{"formula": "cubic Ca6ZrO8", "sg": "#225", "xc": "HSE", "calculated Eg^dir [eV]": 5.76}
{"formula": "trigonal LuAgTe2", "sg": "#156", "xc": "HSE", "calculated Eg^dir [eV]": 2.46}
{"formula": "alpha-iodic acid", "xc": "HSE06+D3", "calculated Eg^dir [eV]": 4.79, "theoretical density [g/cm³]": 4.78, "E_hull (compound itself excluded from the hull) [meV atom⁻¹]": 3, "measured": "density = 4.64 g/cm³ (α)"}
{"formula": "tetragonal BaCu2O2", "sg": "#141", "xc": "r2SCAN+U", "calculated Eg^dir [eV]": 2.19}
{"formula": "Zn2Si2As3P", "sg": "C2", "xc": "HSE", "calculated Eg^dir [eV]": 1.79}
{"formula": "InSe3", "sg": "P1", "xc": "HSE06+D3", "calculated Eg^dir [eV]": 1.56, "calculated Eg (with SOC) [eV]": 1.37, "theoretical density [g/cm³]": 5.32, "E_hull (compound itself excluded from the hull) [meV atom⁻¹]": 61}
{"formula": "orthorhombic PtGeSe", "sg": "#29", "xc": "HSE", "calculated Eg^dir [eV]": 1.54, "calculated Eg (with SOC) [eV]": 0.91}
{"formula": "Li2Sn2S3", "sg": "C2/m", "xc": "r2SCAN+rVV10", "calculated Eg^dir [eV]": 0.74}
{"formula": "monoclinic Sr2ZnO3", "sg": "#15", "xc": "HSE", "calculated Eg^dir [eV]": 4.16}
{"formula": "Ba5Si8O21", "sg": "Cc", "xc": "HSE", "calculated Eg^dir [eV]": 6.29}
{"formula": "orthorhombic PrAsTe", "sg": "#62", "xc": "HSE", "remark": "4f levels left out", "calculated Eg^dir [eV]": 0.47}
{"formula": "monoclinic Rb2BaO2", "sg": "#14", "xc": "HSE", "calculated Eg^dir [eV]": 2.92}
{"formula": "tetragonal TlYSe4", "sg": "#125", "xc": "HSE", "calculated Eg^dir [eV]": 2.17, "calculated Eg (with SOC) [eV]": 1.04}
{"formula": "orthorhombic LiCoSbO4", "sg": "#74", "xc": "HSE", "calculated Eg^dir [eV]": 2.90}
{"formula": "orthorhombic KCdScTe3", "sg": "#63", "xc": "HSE", "calculated Eg^dir [eV]": 1.79}
{"formula": "CuGaTeS", "sg": "Cc", "xc": "HSEsol", "calculated Eg^dir [eV]": 1.71, "calculated Eg (with SOC) [eV]": 1.63, "theoretical density [g/cm³]": 5.49, "E_hull (compound itself excluded from the hull) [meV atom⁻¹]": 38}
{"formula": "BeSO4", "sg": "I-4", "xc": "HSE", "calculated Eg^dir [eV]": 9.56}
{"formula": "Ag2CdSiS4", "sg": "Pna21", "xc": "HSE", "calculated Eg^dir [eV]": 2.52, "measured": "Ag2CdSiS4 (Pmn21): band gap = 2.56 eV (powder, diffuse reflectance)"}
{"formula": "orthorhombic K2AgSb", "sg": "#63", "xc": "HSE", "calculated Eg^dir [eV]": 1.95}
{"formula": "ZnSO3", "sg": "Pnma", "xc": "HSE", "calculated Eg^dir [eV]": 5.62}
{"formula": "vacancy-ordered double perovskite Rb2HfCl6", "sg": "Fm-3m", "xc": "HSE", "calculated Eg^dir [eV]": 5.42, "calculated Eg (with SOC) [eV]": 5.32}
{"formula": "tetragonal Zr3SiO8", "sg": "#121", "xc": "HSE", "calculated Eg^dir [eV]": 5.88}
{"formula": "CdZnTeS", "sg": "R3m", "xc": "HSE06+D3", "calculated Eg^dir [eV]": 1.59, "calculated Eg (with SOC) [eV]": 1.31, "theoretical density [g/cm³]": 5.40, "E_hull (compound itself excluded from the hull) [meV atom⁻¹]": 70}
{"formula": "InAlTe3", "sg": "Cc", "xc": "r2SCAN+rVV10", "calculated Eg^dir [eV]": 1.51}
{"formula": "Be2SnSiP4", "sg": "I-4", "xc": "HSE", "calculated Eg^dir [eV]": 1.92}
{"formula": "orthorhombic LaHf2F11", "sg": "#72", "xc": "HSE", "calculated Eg^dir [eV]": 9.14}
{"formula": "BiTaO4", "sg": "Pnna", "xc": "HSE", "calculated Eg^dir [eV]": 4.49, "calculated Eg (with SOC) [eV]": 4.18, "measured": "BiTaO4 (P-1): band gap = 2.77 eV (powder, UV-visible diffuse reflectance); BiTaO4 (P-1): band gap = 3.06 eV (powder, UV-vis diffuse reflectance)"}
{"formula": "LiCaMgSiN3", "sg": "C2/m", "xc": "HSE", "calculated Eg^dir [eV]": 4.63}
{"formula": "monoclinic SrGa4O7", "sg": "#15", "xc": "HSE", "calculated Eg^dir [eV]": 4.36}
{"formula": "α-tin monosulfide", "xc": "HSE", "calculated Eg^dir [eV]": 1.32, "measured": "smallest direct gap = 1.3 eV (orthorhombic)"}
{"formula": "orthorhombic NbI2Br2", "sg": "#71", "xc": "r2SCAN+rVV10", "calculated Eg^dir [eV]": 1.07}
{"formula": "triclinic Na3B7O12", "sg": "#2", "xc": "HSE", "calculated Eg^dir [eV]": 6.80}